We ran DFT (PBEsol) on As₄Si₃ (P31c) ((0001) in-plane biaxial strain of -3.6%) and found that its ε_⊥ (normal to the (0001) plane) is 2.056 %.

We ran DFT (PBEsol) on Al₂AsIn₂N₃ (Pm) and found that its smallest first-neighbour distance of arsenic is 2.342 Å and its longest As bond length in the first coordination shell is 2.554 Å.

When Co₄InTl (P6̄m2) (at p = 2 GPa) is calculated with AM05, the calculated electronic band gap is 0.00 eV.

We ran MACE-MPA-0 (machine-learned potential) on AsGa₃InN₃ (Amm2) and found that its formation enthalpy is -0.16 eV atom⁻¹.

When HgMgSe₃Zn (P3m1) is calculated with DFT (PBEsol) (remark: doubtful), the electronic density of states near the Fermi level (within about 0.2 eV) is 0.253 states/eV per atom.

When Pd4Au3Ag2Sn3 (P-3m1) (-1.2% biaxial strain in the (11-20) plane) is calculated with DFT (PBEsol), the mean atomic volume is 17.0 Å³/atom.

When Cs₂O₁₂SrV₄ (P4/mmm) (uniaxially strained by +3% along [001]) is calculated with DFT (r2SCAN), the cell length a is 7.872 Å, the unit-cell parameter c is 5.797 Å, the calculated density is 3.463 g/cm³, the mean NN distance is 1.900 Å, the smallest first-neighbour distance of strontium is 2.634 Å and the longest Sr bond length in the first coordination shell is 2.634 Å. Experimentally, unstrained Cs2O12SrV4 (P4/mmm) has a = 7.916, c = 5.58 Å (diffraction).

We ran DFT-LDA on ordered Ga₁.₅Al₀.₅O₃ (R3) and found that its mean atomic volume is 9.2 Å³/atom.